When hexagonal Li₂O₂ is calculated with HSE06, the computed direct band gap is 4.28 eV. In experiments on Li2O2 (P63/mmc), the optical gap is 3.0 eV (powder, 295 K, UV/Vis diffuse reflectance). When Cs2Ni3As3 (space group P-6m2) is calculated with r2SCAN+rVV10, from the Fermi surface, the average Drude plasma frequency is 2.65 eV. When Mg2ZnF6 (space group P321) is calculated with r2SCAN, the volume is 10.9 Å^3/atom. When VTl₃O₄ (space group Imm2) is calculated with HSE06, the computed direct band gap is 3.58 eV and the bandgap calculated with spin–orbit coupling (SOC) is 3.23 eV. When AsSeI (space group P2₁/c) is calculated with r2SCAN+rVV10, the lowest zone-center optical phonon frequency is 25 cm⁻¹, the highest zone-centre vibrational frequency including the LO shift is 268 cm⁻¹ and the mean wavenumber of the polar vibrational modes is 84 cm⁻¹. We ran PBE on BaPt2 (space group P4332) and found that its volume is 27.6 Å^3/atom. We ran r2SCAN+D4 on beta-HfNI and found that its ρ is 8.46 g cm⁻³ and its energy above the lowest-energy combination of other phases is 53 meV per atom. We ran r2SCAN+rVV10 on AlKPo₂ (space group I4/mcm) and found that its total (electronic + ionic) dielectric constant is 10.0.